Benchmark for CuAl2-type Ta2Ni (I4/mcm)

Melting point
- calculated, r2SCAN: 1862 K
- experiment: 1788 °C, or 2061 K (incongruent)

Volume
- calculated, EAM (force field): 15.43 Å³/atom
- calculated, MACE-MPA-0 (machine-learned potential): 15.74 Å³/atom
- calculated, mBEEF: 14.97 Å³/atom
- calculated, r2SCAN+SOC: 15.43 Å³/atom
- calculated, rVV10: 16.05 Å³/atom
- calculated, rMS-RPBEl: 15.36 Å³/atom
- calculated, r2SCAN: 15.45 Å³/atom
- calculated, AM05: 15.15 Å³/atom
- calculated, MS-PBEl: 15.28 Å³/atom
- calculated, PBEsol: 15.21 Å³/atom
- calculated, vdW-DF-cx: 15.29 Å³/atom
- calculated, HSE06: 15.44 Å³/atom
- calculated, LDA: 14.82 Å³/atom
- calculated, PBE: 15.74 Å³/atom
- experiment: 15.55 Å³/atom (diffraction)
- experiment: 15.69 Å³/atom (diffraction)

Band gap
- calculated, LAK: 0.00 eV
- calculated, LDA: 0.00 eV
- calculated, PBEsol: 0.00 eV
- calculated, r2SCAN+SOC: 0.00 eV
- calculated, TPSS: 0.00 eV
- calculated, revPBE: 0.00 eV
- calculated, HISS: 0.00 eV
- calculated, MS-PBEl: 0.00 eV
- calculated, r2SCAN: 0.00 eV
- calculated, r2SCAN+rVV10: 0.00 eV
- calculated, optB86b-vdW: 0.00 eV
- calculated, SCAN+rVV10: 0.00 eV
- calculated, HSE06: 0.00 eV
- calculated, PBE: 0.00 eV
- experiment: 0 eV (C16, a metal, no gap)

Superconducting temperature
- calculated, r2SCAN, by McMillan's formula: 1.8 K
- calculated, r2SCAN, by Allen and Dynes formula: 1.9 K
- calculated, r2SCAN: 1.6 K
- calculated, PBEsol with spin–orbit coupling, by McMillan's formula: 3.1 K
- calculated, Eliashberg theory (on r2SCAN's linear response, with PBEsol's spin-orbit correction), by isotropic Eliashberg theory: 1.7 K
- calculated, PBEsol with spin–orbit coupling: 2.8 K
- calculated, anisotropic Eliashberg theory in PBEsol: 2.6 K
- calculated, isotropic Eliashberg theory in PBEsol: 2.4 K
- calculated, PBEsol with spin–orbit coupling, by Allen and Dynes formula: 3.2 K
- experiment: 0.9 K (C16)

Lattice constant a
- calculated, PBEsol: 6.162 Å
- calculated, r2SCAN: 6.189 Å
- calculated, LDA: 6.121 Å
- calculated, PBE: 6.231 Å
- experiment: 6.197 Å (diffraction)
- experiment: 6.216 Å (diffraction)

Lattice constant c
- calculated, PBE: 4.863 Å
- calculated, r2SCAN: 4.842 Å
- calculated, PBEsol: 4.809 Å
- calculated, LDA: 4.771 Å
- experiment: 4.86 Å (diffraction)
- experiment: 4.872 Å (diffraction)